First-principles data

According to DFT (r2SCAN), ZnNiO3 (space group R-3) has a volume per atom of 9.4 Å³/atom.
According to r2SCAN+rVV10, trigonal Cl1 Si1 Zn1 (space group P-3m1) has a volume per atom of 22.0 Å³/atom.
According to DFT (r2SCAN), LaMgSi (space group Pnma) has a volumetric mass density of 4.34 g cm⁻³, an E_coh per atom of 4.01 eV per atom and a total density of states (TDOS) at E_F of 0.467 per eV per atom.
At the DFT (r2SCAN) level, NaCl-type ZrS shows a formation energy from the elements of -1.56 eV per atom.
At the r2SCAN+rVV10 level, tetragonal Al1 Cu1 Ge1 Te4 (space group I-4) shows a volume per atom of 29.5 Å³/atom.
At the DFT (r2SCAN) level, cubic thallium protactinium oxide TlPaO3 (space group Pm-3m) shows a modulus of elasticity in shear of 61 GPa and a Young's modulus (Y) of 161 GPa.
At the DFT (r2SCAN) level, trigonal B3 C1 P3 Si1 (space group P3m1) shows a modulus of elasticity in shear of 173 GPa and a Young's modulus (Y) of 393 GPa.
According to PBEsol, Al2O3: α-Al2O3 with 1 Al and 1 H added, in charge state +2, structure 7f0375 has an energy change from the start of -2.82 eV.
According to PBEsol, TiN: the TiN(001) surface with 3 Al added and 1 N removed, structure be9cb3 has an energy change from the start of 1.70 eV.
According to DFT (r2SCAN), the (0001) surface of Hg3Te2 (space group P-3m1) has a surface energy of 0.06 J m-2.
According to DFT (r2SCAN), tetragonal magnesium niobium tin silicide MgNb4Sn2Si (space group I4/mcm) has a volume per atom of 18.2 Å³/atom.
In the lab, K2HfF6 (C2/c) shows a density of 4.76 g/cm³. At the DFT (r2SCAN) level, K2HfF6 (space group P-3m1) shows a volumetric mass density of 4.38 g cm⁻³, a ΔE vs. competing phases of 25 meV per atom and an E_coh per atom of 5.17 eV per atom.
According to DFT (r2SCAN), monoclinic magnesium aluminum fluoride MgAlF5 (space group C2/c) has a volume per atom of 11.2 Å³/atom.
At the DFT-PBEsol level, the Ga3InP3As/GaAs heterostructure with a cation-first interface and −1% strain in GaAs shows an absolute strain in the barrier layer of 0.0127 %.
Experimentally, BaNi12B6 (R-3m) has a volume of 10.65 Å³/atom (diffraction). At the DFT (r2SCAN) level, rhombohedral barium nickel boride BaNi12B6 (space group R-3m) shows a volume per atom of 10.4 Å³/atom.
According to hybrid DFT (HSE06), trigonal lithium silver fluoride LiAgF6 (space group P-31c) has a calculated band-gap energy of 3.61 eV.
According to DFT (r2SCAN), the (221) surface of SrPd3 (space group Pm-3m) has a surface energy of 0.75 J m-2.
At the DFT (r2SCAN) level, orthorhombic zirconium tantalum carbide ZrTa3C4 (space group Cmmm) shows a volumetric mass density of 12.29 g cm⁻³, a ΔE vs. competing phases of 0 meV per atom, an E_coh per atom of 8.29 eV per atom and a total density of states (TDOS) at E_F of 0.29 per eV per atom.
According to r2SCAN solubility by mass action in a pair-diffusion simulation, Si:P (60 nm, 4×10²⁰ cm⁻³) on Si:B (1×10¹⁸ cm⁻³) annealed for 0.001 s at 1250 °C with 0.62× interstitials has an active surface dopant concentration N_s of 29.9 10¹⁹ cm⁻³.
According to DFT (r2SCAN), orthorhombic bismuth uranium oxide Bi2UO6 (space group Immm) has a volumetric mass density of 10.17 g cm⁻³, a ΔE vs. competing phases of 51 meV per atom and an E_coh per atom of 5.19 eV per atom.
At the DFT (r2SCAN) level, MgPtIn (space group F-43m) shows a formation energy from the elements of -0.69 eV per atom.
At the DFT (r2SCAN) level, rhombohedral silver molybdenum sulfide AgMo6S8(3-1-21) (space group R-3) shows a surface energy of 0.64 J m-2.
At the DFT (r2SCAN) level, trigonal Ga1 In1 O6 Te1 (space group P312) shows a volumetric mass density of 6.59 g cm⁻³, a ΔE vs. competing phases of 16 meV per atom and an E_coh per atom of 4.34 eV per atom.
At the r2SCAN+rVV10 level, LiPaO3 (space group R-3m) shows a volumetric mass density of 7.72 g cm⁻³, a ΔE vs. competing phases of 25 meV per atom and an E_coh per atom of 6.83 eV per atom.
According to DFT (r2SCAN), Heusler YPd2In has a formation energy from the elements of -0.87 eV per atom.
At the r2SCAN+rVV10 level, monoclinic Bi1 O8 Sb2 Tl1 (space group C2) shows a formation energy from the elements of -1.38 eV per atom.
At the PET-MAD level, the (100) surface of Re2RuOs2 (space group Ama2) shows an E_ads(N2, molecular) (MLIP energies and geometries) of -0.49 eV.
At the r2SCAN with spin-orbit coupling, ΔSCF scaled to measurement level, elpasolite Cs2NaScBr6 (space group Fm-3m) shows a Bi³⁺ ¹S_0 → ³P_1 absorption energy of 3.40 eV.
At the DFT (r2SCAN) level, tetragonal As1 Ge1 La1 Th1 (space group P4/mmm) shows a magnetization M of 0.00 Bohr magnetons per atom.
Experiment gives WS2 (P63/mmc) a band gap of 1.49 eV (scanning tunnelling spectroscopy). According to DD-r2SCANH with spin-orbit coupling, 2H-WS2 (space group P63/mmc) has a calculated band-gap energy of 1.94 eV.
According to r2SCAN+rVV10, against HSE06's band edges, P on S's site in Rb2SiS3 (space group C2/m) has a donor depth below E_c of 2.84 eV, a dopant's acceptor transition level relative to the VBM of 1.82 eV and an ionisation energy of the defect's deepest level with respect to the closer band edge of 1.82 eV.
At the r2SCAN level, 10^18 cm⁻³ Na-doped SnS from growth at 400 °C and anion share 1 shows a log₁₀(p/cm⁻³) of 19.79, a log10 of the solubility limit in cm⁻³ of 20.31 and a supersaturation (μ − μ_sat) of -0.430 eV.